Computed values

| Compound | Space group | Case | Functional | Remark | Result | measured |
|---|---|---|---|---|---|---|
| ordered W0.25Mo0.75Si2 | C2/m, monoclinic | - | SevenNet-l3i5 (machine-learned potential) | - | V/N 13.6 Å^3/atom | - |
| Zr2Rh | I4/mcm | -0.75% biaxial strain in the (001) plane | r2SCAN meta-GGA | - | strain along the (001) plane normal 0.843 % | - |
| Ag2PdPbO4 | I-4m2, tetragonal | in the unit cell of Ag2PdSnO4 | AM05 | - | DOS within ~0.2 eV of E_F 0.420 states/eV per atom | - |
| Cs2Li3CrO4 | Ibam, orthorhombic | - | PBE+U | - | lattice parameter a 5.090 Å; lattice parameter b 10.44 Å; length of lattice vector c 11.84 Å | - |
| magnesium zirconium trioxide | I4/mcm, tetragonal | - | MACE-MPA-0 (machine-learned potential) | - | formation energy -2.83 eV/atom | - |
| zinc-blende ZnS | F-43m | +1.2% biaxial strain in the (001) plane | HSE06@PBE | - | computed minimum vertical band gap 3.036 eV | unstrained ZnS (zinc blende, F-43m): band gap = 3.7 eV |
| Mg2CdCaSe4 | Cm | - | PBE+D3(BJ) | doubtful | hole effective mass (harmonic mean over directions) 1.523 m_0 | - |
| Ti2NbRu4Al | R-3m, rhombohedral | -0.8% isotropic strain within the (11-20) plane | DFT (PBE) | - | DOS within ~0.2 eV of E_F 0.189 states/eV per atom; energy difference ΔE with respect to the unstrained lattice 2.608 meV/atom; ⟨σ_∥⟩ (tension positive) -3.214 GPa | - |
| Li2MnV3O8 | R3m, rhombohedral | - | HSE06 hybrid DFT | - | computed bandgap energy 1.74 eV | - |
| ordered W0.5Mo0.5Se2 | P-6m2, hexagonal | - | PBE+D3(BJ) | - | lattice parameter a 3.279 Å; length of lattice vector c 12.76 Å; ρ_calc 8.326 g/cc; average nearest-neighbor distance ⟨d_NN⟩ 2.532 Å | - |
| titania(B) | C2/m, monoclinic | [010] axis strained uniaxially by -0.75% | DFT (PBEsol) | - | lattice parameter a 12.22 Å; lattice parameter b 3.706 Å; length of lattice vector c 6.549 Å; ρ_calc 3.743 g/cc; average nearest-neighbor distance ⟨d_NN⟩ 1.849 Å; distance from titanium to the closest atom in its first coordination shell 1.768 Å | TiO2 (C2/m): a = 12.179, b = 3.741, c = 6.525 Å (powder, diffraction, on the paper's own axes); unstrained TiO2 (TiO2(B), monoclinic, C2/m): density = 3.73 g/cm³ |
| Ba3ZrTi2O9 | Cmmm, orthorhombic | [100] axis strained uniaxially by -0.8% | DFT (PBE) | doubtful | hole effective mass (harmonic mean over directions) 1.247 m_0 | - |
| ordered Ga0.5Al0.5BSb2 | Pmm2, orthorhombic | - | rVV10 | - | V/N 26.7 Å^3/atom | - |
| chromium disulfide | Pnnm, orthorhombic | - | SCAN | doubtful | DOS within ~0.2 eV of E_F 0.380 states/eV per atom | - |
| TaAg | P4/nmm, tetragonal | - | r2SCAN meta-GGA | - | V/N 17.7 Å^3/atom | - |
| SnSi4C5 | I-4m2 | at 15 GPa | DFT (PBEsol) | without LO-TO splitting | highest Γ-point phonon frequency 940 1/cm | - |
| ordered Sn0.75Ge0.25O2 | Immm, orthorhombic | [010] axis strained uniaxially by -0.75% | DFT (PBE) | - | V/N 11.8 Å^3/atom | - |
| Sr2MoO4 | I4/mmm | on the lattice of Sr2VO4 | DFT (PBE) | - | DOS within ~0.2 eV of E_F 0.305 states/eV per atom | - |
| Nd2Zn3Tl3 | Pmmm | -0.8% biaxial strain in the (010) plane | DFT (PBE) | - | magnetization M 0.94 μB/atom | - |
| CuPt-type In0.5Ga0.5As | - | - | r2SCAN meta-GGA | - | ΔE relative to P3m1 -10.30 meV/atom | - |
| cubic indium(III) nitride | - | - | DFT (PBEsol) | - | V/N 15.8 Å^3/atom | InN (P63mc): volume = 15.39 Å³/atom (diffraction) |
| ScTaP2 | P-3m1, trigonal | +3% isotropic strain within the (0001) plane | DFT (PBEsol) | - | DOS within ~0.2 eV of E_F 0.333 states/eV per atom; energy difference ΔE with respect to the unstrained lattice 19.57 meV/atom; ⟨σ_∥⟩ (tension positive) 6.120 GPa | - |
| CuSiN2 | P-6m2, hexagonal | - | PBE+D3(BJ) | - | DOS within ~0.2 eV of E_F 0.268 states/eV per atom; average electron speed at the Fermi level 5.586 10⁵ m/s | - |
| BaPbGe2O6 | P4/mmm, tetragonal | - | MACE-MPA-0 (machine-learned potential) | - | min. optical phonon freq. at Γ (imag. as negative) 36.34 1/cm | - |
| WCoSi | Amm2, orthorhombic | [010] axis strained uniaxially by +1.6% | DFT (PBE) | - | V/N 12.5 Å^3/atom | - |
| NiCu7 | Cmmm, orthorhombic | - | EAM (force field) | - | min. optical phonon freq. at Γ (imag. as negative) 105.9 1/cm | - |
| elemental selenium | P3_121, trigonal | shear strain of +3.6% between the [0001] and [11-20] directions | MACE-MPA-0+D3(BJ) (machine-learned potential) | doubtful: it relaxed to a cell whose proportions differ from the given one's by over 8% | min. optical phonon freq. at Γ (imag. as negative) 82.52 1/cm | - |
| 3C-carborundum | - | +3% isotropic strain within the (001) plane | PBE+D3 | - | average electronic part of the relative permittivity 7.089; static refractive index n(0) averaged over directions 2.663; birefringence (n_e − n_o) -0.040 | unstrained SiC (cubic, F-43m): refractive index = 2.65 (at 589 nm); unstrained SiC (hexagonal (synthetic moissanite), P63mc): size of the birefringence = 0.043 (single crystal, at 589 nm); unstrained SiC (zincblende, F-43m): electronic permittivity = 6.48 |
| stishovite (silicon dioxide) | P4_2/mnm, tetragonal | shear strain of +2.25% between the [001] and [110] directions | GW (G₀W₀@LDA) | - | computed bandgap energy 8.25 eV | unstrained SiO2 (P42/mnm): optical gap = 8.75 eV (single crystal, 290 K, optical absorption threshold) |
| Ga2AlPAs2 | I-4m2, tetragonal | +1% isotropic strain within the (001) plane | DFT (PBE) | - | V/N 22.9 Å^3/atom | - |
| InCu3O2 | R-3m, rhombohedral | -1.6% isotropic strain within the (0001) plane | PET-OMAD-S (machine-learned potential) | - | V/N 15.0 Å^3/atom | - |
| RuNiGe4 | R-3m, rhombohedral | - | DFT (PBEsol) | - | V/N 15.9 Å^3/atom | - |